DFT results

compound & symmetry & case & theory & remark & result & experiment \\
\hline
InGa2N3 & P3m1 & - & PBEsol+D3(BJ) & - & ΔEf -0.36 eV/atom & - \\
NbSeTe & - & sheet & LDA & - & electronic DOS in a window of about ±0.2 eV centered on the Fermi energy 0.700 states/eV per atom & - \\
β-SnSe & Cmcm & +1.6% biaxial strain in the (010) plane & HSE06@PBE & doubtful & calculated band gap 0.91 eV & unstrained SnSe (Pnma): band gap = 0.88 eV (polycrystal, 95% dense, UV-Vis-NIR reflectance) \\
Al2AsSb & P3m1 & - & revPBE & doubtful: the gap is so narrow that the bands may be inverted & electron effective mass 0.09 m₀ & - \\
α-manganese telluride & No. 194 & - & PBE & doubtful & a-axis length 4.119 Å; cell parameter along the c axis 6.490 Å; mean nearest-neighbour distance 2.879 Å; shortest Te nearest-neighbour distance 2.879 Å; longest Te bond length in the first coordination shell 2.879 Å & a = 4.143 Å (α, NiAs type, 293 K) \\
Ta3WC4 & No. 15 & - & PBE & - & V/N 10.9 Å³/atom & - \\
tiemannite (mercury selenide) & - & biaxially strained by +1.2% in the (111) plane & LDA & - & V/N 28.5 Å³/atom & unstrained HgSe (F-43m): volume = 28.07 Å³/atom (diffraction) \\
HgZnOSe & P3m1 & - & vdW-DF-cx & doubtful: it includes the strain energy of another functional's geometry & ΔEf -0.50 eV/atom & - \\